Simulation summary

Compound  Symmetry  System  Method  Remark  Highest optical phonon frequency at Γ [1/cm]  measured
Cr3Zn  Cmmm, orthorhombic  -  GGA-PBEsol  without LO-TO splitting  330  -
Pb4O2TeSe  Amm2  -  MACE-MPA-0 (machine-learned potential)  without LO-TO splitting  342  -
Ir3Ni2  I4/mmm, tetragonal  -  PET-OMat-S (machine-learned potential)  without LO-TO splitting  243  -
Sn2HfS6  -  ultrathin sheet  GGA-PBEsol  without LO-TO splitting  344  -
CaAg2Sn2  I4/mmm, tetragonal  -  PET-OMat-S (machine-learned potential)  without LO-TO splitting  176  -
Zn2Cd2S3Se  P4/mmm, tetragonal  -  MACE-MPA-0 (machine-learned potential)  without LO-TO splitting  265  -
CsKNaP  P-3m1, trigonal  -  GGA-PBEsol  without LO-TO splitting  181  -
LiIn3P2Te2  P-4m2, tetragonal  -  SevenNet-l3i5 (machine-learned potential)  without LO-TO splitting  323  -
La2Co2ZnCd  P-3m1  -  GGA-PBEsol  without LO-TO splitting  220  -
Pb4Zn2N2AsP  Pm, monoclinic  -  MACE-MPA-0+D3(BJ) (machine-learned potential)  doubtful: it relaxed to a cell whose proportions differ from the given one's by over 8%; without LO-TO splitting  549  -
Nb4Pt5Pd  P4/mmm, tetragonal  -  GGA-PBEsol  without LO-TO splitting  238  -
Sr2SnSb2  Cmc21, orthorhombic  -  r²SCAN  without LO-TO splitting  160  -
Sc3As2Te  P-3m1, trigonal  -  PET-MAD-S 1.6 (machine-learned potential)  without LO-TO splitting  240  -
Al6N4PAs  P3m1, trigonal  -  GGA-PBEsol  without LO-TO splitting  765  -
FeAu8  I4/mmm, tetragonal  -  MACE-MPA-0 (machine-learned potential)  without LO-TO splitting  128  -
PdF2  P42/mnm  on the lattice of NiF2  SevenNet-0 (machine-learned potential)  without LO-TO splitting  641  -
Y2ZrCu6  P6/mmm  -  PET-OMat-S (machine-learned potential)  without LO-TO splitting  239  -
gallium antimonide-I  -  -0.8% equibiaxial strain in (001)  GGA-PBEsol  doubtful: differences from other cells or methods may come from unequal k-meshes, smearings or other settings; without LO-TO splitting  223  unstrained GaSb (zinc blende, F-43m): highest zone-centre phonon 225.6 cm⁻¹ (Raman scattering)
C16H22O8  P-1  at 3 GPa  PET-OMat-S+D3(BJ) (machine-learned potential)  without LO-TO splitting  3109  -
CH3Cl  P21/c  at 4 GPa  r²SCAN+D3(BJ)  without LO-TO splitting  3224  -
HfFePb2O6  Fm-3m, cubic  -  SevenNet-0 (machine-learned potential)  without LO-TO splitting  659  -
Fe4Pt3Ni  Pmmm, orthorhombic  -  GGA-PBEsol  without LO-TO splitting  256  -
PbGeSeO6  P312, trigonal  -  MACE-MPA-0 (machine-learned potential)  without LO-TO splitting  646  -
Au2NiSn  P4/mmm  -  LDA  without LO-TO splitting  185  -